DFT results

Task: estimate the PBEsol result for MoNiCuAl (P4mm, #99).
Answer: volume 13 Å³/atom

Task: estimate the WC result for A15 Nb3Al (Pm-3n) (at 1.5 GPa).
Answer: volume 17 Å³/atom

Task: estimate the PET-OMat-S (machine-learned potential) result for Ni5Ge2Si3 (P2/m, #10) (under 4.5 GPa).
Answer: volume 12 Å³/atom

Task: estimate the r2SCAN result for corundum-type Mg4Ta2O9 (+1.5% biaxial strain parallel to (0001)).
Answer: volume 11 Å³/atom
When unstrained Mg4Ta2O9 (P-3c1) is measured, the volume is 10.82 Å³/atom (diffraction).

Task: estimate the PET-OMat-S (machine-learned potential) result for LiMgLa2Ru2Si4 (C222, #21).
Answer: volume 18 Å³/atom

Task: estimate the r2SCAN result for MgRePd6 (I4mm, #107).
Answer: volume 15 Å³/atom

Task: estimate the PBEsol result for SrPdAl3 (I4mm).
Answer: volume 21 Å³/atom

Q: What does MACE-MPA-0+D3(BJ) (machine-learned potential) give for W3MoSe4Te4 (Cm, #8) (uniaxial strain ε = -1% along [100])?
A: The volume is 23 Å³/atom.

Q: What does rev-vdW-DF2 give for hafnium disulphide (R-3m, #166)?
A: The volume is 22 Å³/atom.

Task: estimate the HSE06 result for AlSiO3 (P-31m, #162) (uniaxial strain ε = +1% along [1-100]).
Answer: volume 11 Å³/atom

Task: estimate the r2SCAN result for CoNi3 (P-6m2, #187) (+0.5% biaxial strain parallel to (0001)).
Answer: volume 11 Å³/atom

Task: estimate the PBEsol result for ScInGaAlS6 (R3, #146).
Answer: volume 19 Å³/atom

Task: estimate the r2SCAN result for K3TaSeTe3 (R3m, #160) (uniaxial strain ε = +1% along [0001]).
Answer: volume 38 Å³/atom

Q: What does r2SCAN give for K5HF4 (R-3m, #166)?
A: The volume is 19 Å³/atom.

Q: What does rev-vdW-DF2 give for ZrSeTe (C2/m) (remark: doubtful: it relaxed to a cell whose proportions differ from the given one's by over 8%)?
A: The volume is 28 Å³/atom.

Q: What does HISS give for Au2Sb3 (P63/mmc, #194)?
A: The volume is 25 Å³/atom.

Task: estimate the SOGGA11 result for InAl4P4As (Imm2).
Answer: volume 22 Å³/atom

Q: What does HSE06+D3(BJ) give for HfSHCl (R3m, #160)?
A: The volume is 16 Å³/atom.

Q: What does PET-OMat-S (machine-learned potential) give for Ag7Co3 (C2/m, #12)?
A: The volume is 16 Å³/atom.

Task: estimate the PBEsol result for CaMgTi4O8 (Amm2, #38).
Answer: volume 10 Å³/atom

Q: What does PBEsol give for Na2SnBrI3 (I4mm)?
A: The volume is 42 Å³/atom.

Q: What does r2SCAN give for BeZn3Se2Te2 (Pmm2, #25)?
A: The volume is 24 Å³/atom.

Q: What does PET-OMat-S (machine-learned potential) give for CuGe2 (C2/m, #12)?
A: The volume is 17 Å³/atom.

Q: What does MACE-MPA-0 (machine-learned potential) give for Nb2Ni3Co (R-3m)?
A: The volume is 13 Å³/atom.

Task: estimate the MACE-MPA-0 (machine-learned potential) result for Heusler Co2MnGa (uniaxial strain ε = -0.8% along [110]).
Answer: volume 12 Å³/atom

Q: What does EAM (force field) give for Fe7Ni (P2/m, #10)?
A: The volume is 12 Å³/atom.

Task: estimate the WC result for PdAuBi2 (P-3m1, #164) (under 2 GPa).
Answer: volume 24 Å³/atom

Q: What does rigid-ion Morse (force field) give for TiSiO4 (Pmmm)?
A: The volume is 9 Å³/atom.

Q: What does HSEsol give for Mn6C (P-31m)?
A: The volume is 9 Å³/atom.

Q: What does BEEF-vdW give for Ga2AlNAs2 (P3m1, #156)?
A: The volume is 20 Å³/atom.

Task: estimate the r2SCAN result for AgFeS2 (I-4).
Answer: volume 21 Å³/atom
As measured, AgFeS2 (I-42d) has a volume of 20.04 Å³/atom (diffraction).

Task: estimate the r2SCAN+D3(BJ) result for C4Cl3CoO4Si (R3, #146).
Answer: volume 19 Å³/atom